{"formula": "orthorhombic ZrBaO₃", "sg": "Imma", "xc": "HSE06", "calculated minimum direct band gap [eV]": 4.745, "lab value": "ZrBaO3 (cubic perovskite, Pm-3m): smallest direct gap = 5.3 eV (Γ-Γ)"}
{"formula": "B2PN", "sg": "I-42d", "xc": "HSE06", "calculated minimum direct band gap [eV]": 3.356}
{"formula": "tetragonal AlNaS₂", "sg": "I4̄m2", "xc": "HSE06", "calculated minimum direct band gap [eV]": 4.007}
{"formula": "rhombohedral CuNa₅SbAs", "sg": "R3m", "xc": "ωB97X", "calculated minimum direct band gap [eV]": 5.170}
{"formula": "trigonal Mg₂BaP₂", "sg": "P3̄m1", "xc": "LDA", "calculated minimum direct band gap [eV]": 1.590}
{"formula": "MgSnP2", "sg": "I-42d", "case": "+3.6% uniaxial strain along [110], other dimensions held", "xc": "DD-RSH-CAM", "calculated minimum direct band gap [eV]": 1.877}
{"formula": "orthorhombic ordered Zr₀.₅Ti₀.₅SiO₄", "sg": "Immm", "case": "lattice fixed to that of ZrTiGe₂O₈", "xc": "GW (G0W0 from PBE)", "calculated minimum direct band gap [eV]": 2.873}
{"formula": "zinc-blende BP", "sg": "F4̄3m", "case": "[001], [110] shear strain component = +4.5%", "xc": "HSE06", "calculated minimum direct band gap [eV]": 3.716, "lab value": "BP (F-43m): smallest direct gap = 4.25 eV (film, photo- and electroreflectance)"}
{"formula": "Ga6NP5", "sg": "Pmm2", "xc": "GW (G0W0 from r2SCAN)", "calculated minimum direct band gap [eV]": 1.051}
{"formula": "Ga2Al2AsSb3", "sg": "Cm", "case": "on the lattice of Ga2Al2PSb3", "xc": "PBEsol", "calculated minimum direct band gap [eV]": 0.491}
{"formula": "cubic Zr₂Lu₂Se₇", "sg": "Fd3̄m", "xc": "TASK", "calculated minimum direct band gap [eV]": 1.042}
{"formula": "YTaO4", "sg": "Cmc21", "xc": "SOGGA", "calculated minimum direct band gap [eV]": 3.869, "lab value": "YTaO4 (C2/c): band gap = 5.0 eV (transmittance)"}
{"formula": "cubic AlN", "sg": "F4̄3m", "xc": "GLLB-SC", "calculated minimum direct band gap [eV]": 6.421, "lab value": "AlN (F-43m): smallest direct gap = 5.93 eV (film, spectroscopic ellipsometry)"}
{"formula": "monoclinic HgMgCd₄Se₅Te", "sg": "Cm", "xc": "r2SCAN+D3(BJ)", "calculated minimum direct band gap [eV]": 0.912}
{"formula": "MgCN2", "sg": "R-3m", "case": "-2% uniaxial strain along [11-20]", "xc": "DD-r2SCANH", "calculated minimum direct band gap [eV]": 7.303}
{"formula": "KRb3Pt2H4", "sg": "P-4m2", "case": "-2.4% uniaxial strain along [100]", "xc": "r2SCAN", "calculated minimum direct band gap [eV]": 2.172}